Crystal & Space group & System & Method & Remark & Result & lab value \\
\hline
rhombohedral Al$_2$CS & R$\bar{3}$m, #166 & (11$\bar{2}$0) face, 4.8 Å thick & PBE+D4 & - & DOS within ~0.2 eV of E$_F$ 0.258 states/eV per atom & - \\
MgZnO2 & Ama2 & (100) surface, 4.9 Å film & PBE & - & electron affinity (EA) 3.53 eV & - \\
tetragonal Al$_2$AsP & P$\bar{4}$m2, #115 & - & MS2 & - & calculated bandgap 1.61 eV & - \\
Al2GaInN4 & Cm, no. 8 & Mg-on-Al substitution (site 2 of 4), 1 in 8 & r²SCAN & - & unit-cell parameter a 11.95 angstrom; unit-cell parameter b 3.224 angstrom; lattice parameter c 11.33 angstrom; ⟨d⟩ from the doped site to its 4 NNs 2.060 angstrom; per-atom volume change ΔV/V$_0$ 1.313 % & - \\
tetragonal InLiO & P4/mmm, #123 & neutral V$_{\mathrm{In}}$ center, vs. pure elements, 24 atoms/cell & PBEsol & - & defect formation energy 1.18 eV & - \\
3R-copper indium oxide & - & (11$\bar{2}$0) face, 9.9 Å thick & revPBE & - & E$_{vac}$ − E$_{VBM}$ 4.27 eV & - \\
trigonal TaWS$_2$Se$_2$ & P3m1, #156 & - & r²SCAN & - & DOS within ~0.4 eV of E$_F$ 0.337 states/eV per atom & - \\
monoclinic ScGa$_2$AlN$_4$ & P2/m, #10 & - & PBEsol & - & arithmetic mean of the Voigt and Reuss shear moduli 134.6 GPa; E$_{Hill}$ 337.9 GPa; largest normal-mode wavenumber at the simulation cell's Brillouin-zone center 700.0 1/cm; Poisson's ratio (Hill) 0.255; longitudinal wave velocity of the polycrystalline aggregate 8.428 km/s; polycrystalline shear wave velocity 4.832 km/s & - \\
double perovskite strontium aluminum tantalate & Fm$\bar{3}$m, #225 & neutral Sr$_{\mathrm{Ta}}$ center, supercell of 40 atoms & LAK & - & total magnetization of the cell 3 μB; largest single-site spin moment (m$_{max}$) 0.284 μB & - \\
germanium-I & - & - & RPBE & - & volume 24.8 A^3/atom & volume 22.63 Å³/atom (diffraction) \\
WC-type vanadium nitride & - & - & PET-OMat-S (machine-learned potential) & - & formation energy from the elements -1.23 eV/atom & VN (Fm-3m): formation enthalpy -217.2 kJ/mol (298 K) \\
monoclinic TiVSi$_4$ & P2$_1$/m, #11 & Mo$_{\mathrm{V}}$ center, 1 of 4 replaced & r²SCAN & - & DOS within ~0.4 eV of E$_F$ 0.442 states/eV per atom & - \\
monoclinic LiZnPTe$_2$Se$_2$ & C2, #5 & - & r²SCAN & doubtful: it includes the strain energy of another functional's geometry & formation energy from the elements -0.46 eV/atom & - \\
Li5TlIn & R3m & (11-20) surface, 9.1 Å film & LDA & doubtful & DOS within ~0.2 eV of E$_F$ 0.347 states/eV per atom & - \\
monoclinic Ni$_3$Sn$_4$ & C2/m, #12 & - & LDA & - & unit-cell parameter a 12.02 angstrom; unit-cell parameter b 3.993 angstrom; lattice parameter c 5.142 angstrom; density 9.079 g cm⁻³; mean nearest-neighbour (NN) spacing 2.548 angstrom; angle between the a and c axes of the conventional cell 105.2 ° & a = 12.214, b = 4.06, c = 5.219 Å (diffraction, on the paper's own axes), density 8.65 g/cm³ (298 K) \\
Ni2MgSn & Fm-3m & (110) surface, 8.6 Å film & PBEsol & - & DOS within ~0.2 eV of E$_F$ 0.556 states/eV per atom & - \\
rhombohedral ScIn$_2$GaO$_6$ & R3, #146 & neutral In$_{\mathrm{Sc}}$ center, supercell of 40 atoms & PBEsol & - & average outward relaxation of the first-neighbor shell around the defect 0.045 angstrom; displacement d$_{max}$ of the most displaced host atom 0.064 angstrom & - \\
tetragonal LaFeSi & P4/nmm, #129 & (100) face, 10.1 Å thick & PBEsol & - & surface energy 1.56 J/m2 & - \\
rhombohedral PbBrI & R3m, #160 & - & vdW-DF-cx & - & calculated bandgap 2.36 eV & - \\
trigonal MgZn$_3$S$_2$Se$_2$ & P3m1, #156 & (11$\bar{2}$0) face, 10.0 Å thick & HSE06 & - & calculated E$_g$^dir 3.206 eV & - \\
monoclinic Mg$_2$CdZn$_2$O$_5$ & Cm, #8 & - & r²SCAN & - & calculated largest E$_g$ near the Fermi energy 1.596 eV; calculated energy separation between the highest filled and lowest empty states 1.596 eV & - \\
hexagonal AlVC$_2$ & P6$_3$mc, #186 & (10$\bar{1}$0) face, 11.4 Å thick & PBEsol & - & surface energy 1.91 J/m2 & - \\
rhombohedral Sn$_2$GeSi & R3m, #160 & (11$\bar{2}$0) face, film thickness: 6.4 Å, termination: H & LDA & doubtful: it includes the strain energy of another functional's geometry & surface formation energy with respect to the bulk and H$_2$ molecules 0.199 J/m2 & - \\
AuAg & P-6m2 & - & PBEsol+D3(BJ) & doubtful: it includes the strain energy of another functional's geometry & formation energy from the elements 0.02 eV/atom & Ag0.5Au0.5 (alloy, Fm-3m): formation enthalpy -0.95 kcal/mol (solid solution) \\